Computed values

Formula  Space group  System  Theory  Remark  Result  measured
tetragonal LiGe  I4$_{1}$/a, No. 88  -  DFT (PBEsol)  -  density of states within about 0.4 eV of the Fermi level 0.170 states/eV per atom  -
NiSi2  Fm-3m  (110) surface, 5.8 Å film  PET-OMat-S (machine-learned potential)  -  surface energy 1.24 J/m2  -
orthorhombic ordered Sc$_{0.6}$Al$_{0.2}$In$_{0.2}$N  Imm2, No. 44  -  DFT (r2SCAN)  doubtful: it includes the strain energy of another functional's geometry  energy of mixing from Sc3In2N5 and Sc3Al2N5 in the Immm structure 11.21 meV/atom  -
monoclinic ordered Cd$_{0.5}$Zn$_{0.5}$Cl$_{2}$  P2/m, No. 10  free-standing 2D crystal, 2 layers  DFT-LDA  -  ionization potential 8.13 eV  -
monoclinic HgP$_{4}$  P2$_{1}$/c, No. 14  (010) surface plane, 15.6 Å film  optB86b-vdW  -  electron affinity 4.59 eV  -
trigonal ordered In$_{0.5}$Ga$_{0.5}$As  P3m1, No. 156  (11-20) surface plane, 4.2 Å film  SevenNet-l3i5 (machine-learned potential)  -  surface energy 0.37 J/m2  -
zincblende gallium monophosphide  -  -  DFT (PBEsol)  -  theoretical smallest direct gap 1.500 eV  smallest direct gap = 2.78 eV (zincblende, 300 K)
tetragonal Ru$_{2}$Al$_{3}$  I4/mmm, No. 139  -  optB86b-vdW  doubtful: it includes the strain energy of another functional's geometry  formation energy -0.66 eV/atom  -
monoclinic TiSnS$_{4}$  Cm, No. 8  free-standing 2D crystal, 1 layer  r2SCAN+rVV10  -  ionization potential 6.65 eV  -
CaF2-type platinum dialuminide  -  (110) surface plane, 12.5 Å film  DFT (PBE)  doubtful: it includes the strain energy of another functional's geometry  surface energy 1.33 J/m2  -
silicon monophosphide  -  free-standing 2D crystal  DFT (PBE)  -  formation energy -0.17 eV/atom  -
hexagonal trisodium antimonide  P6$_{3}$/mmc, No. 194  (0001) surface plane, 9.5 Å film  DFT (PBE)  -  electron affinity 2.23 eV  Na3Sb (P63/mmc): electron affinity = 2.1 eV
trigonal PtNiTe$_{2}$  P-3m1, No. 164  (10-10) surface plane, 7.2 Å film  DFT (PBE)  -  work function 4.54 eV  -
L12 Fe3Ni  Pm-3m  -  DFT (PBE)  -  magnetic moment 2.07 μB/atom  -
GaAlNAs  P3m1  -  DFT (r2SCAN)  doubtful  density of states within about 0.4 eV of the Fermi level 0.070 states/eV per atom  -
monoclinic In$_{2}$Ga$_{3}$As$_{2}$N$_{3}$  C2, No. 5  -  DFT (r2SCAN)  -  electron effective mass 0.04 m_e  -
wurtzite BeTe  P63mc  (11-20) surface, 8.0 Å film  SevenNet-0 (machine-learned potential)  -  surface energy 0.38 J/m2  -
tetragonal La$_{2}$AgCuSb$_{4}$  P-4m2, No. 115  -  DFT (PBE)  -  lattice constant a 4.449 Å; lattice constant c 10.54 Å; density 7.452 g/cm³; mean distance to the nearest neighbour 3.011 Å; mean distance from Ag to its 12 nearest neighbours 3.145 Å  -
Sc4AlInN6  C2/m  (010) surface, 9.4 Å film  DFT (PBE)  -  electron affinity 2.56 eV  -
monoclinic ordered CdZnSi$_{0.5}$Ge$_{0.5}$S$_{4}$  C2/m, No. 12  Sb$_\text{Ge}$ defect, 1 in 4  optB88-vdW  doubtful: it includes the strain energy of another functional's geometry  substitution energy 0.17 eV  -
Ge4S2SeTe  Pm  sheet, 1 layer  DFT-LDA  -  electron affinity 3.64 eV  -
hexagonal WRh$_{3}$  P6$_{3}$/mmc, No. 194  (0001) surface plane, 10.8 Å film  DFT-LDA  doubtful: it includes the strain energy of another functional's geometry  surface energy 2.97 J/m2  -
monoclinic Y$_{3}$In$_{2}$Al$_{3}$N$_{8}$  Cm, No. 8  -  PET-OMAD-S (machine-learned potential)  -  formation energy -0.99 eV/atom  -
trigonal ordered Sc$_{0.5}$Al$_{0.5}$N  P3m1, No. 156  (11-20) surface plane, 5.0 Å film  DFT (PBEsol)  -  mean distance to the nearest neighbour 1.891 Å; distance between the film's outermost nuclei 3.471 Å; shortest distance between two atoms 1.817 Å  -
trigonal TiW$_{3}$Al$_{2}$C$_{2}$  P3m1, No. 156  (11-20) surface plane, 7.5 Å film  DFT (PBE)  -  work function 3.68 eV  -
Ag2NiSn  -  (100) film, about 9 Å thick (on the ordered crystal's own axes), with Co for the outermost Ni  DFT (PBEsol)  -  magnetic moment 0.15 μB/atom  -
rhombohedral InGaNAs  R3m, No. 160  -  DFT (PBE)  -  lattice constant a 3.810 Å; lattice constant c 18.75 Å; density 5.779 g/cm³; mean distance to the nearest neighbour 2.157 Å; shortest distance between two atoms 1.963 Å  -
orthorhombic TiTaCoAl$_{3}$  Amm2, No. 38  -  MACE-MPA-0 (machine-learned potential)  -  bulk modulus 151 GPa  -
Na2MoO4  Fd-3m  neutral O vacancy, 28-atom cell  DFT (r2SCAN)  -  mean outward shift of the defect site's first shell of neighbours 0.326 Å; largest shift of a host atom 0.327 Å  -
hexagonal InMnO$_{3}$  P6$_{3}$/mmc, No. 194  -  DFT-LDA  not the ground state  density of states within about 0.4 eV of the Fermi level 0.187 states/eV per atom; spin polarisation near the Fermi level -16.23 %; largest spin moment on one atom 3.356 μB  InMnO3 (P63cm): ordered moment = 3.25 μB (for Mn, at 1.5 K, by neutron diffraction, on a powder)
monoclinic ordered Cd$_{0.6}$Zn$_{0.4}$S  Cm, No. 8  (010) surface plane, 8.1 Å film  DFT (PBEsol)  -  electron affinity 4.26 eV  -
RbC8  P6/mmm  -  DFT (PBE)  -  bulk modulus 96 GPa  -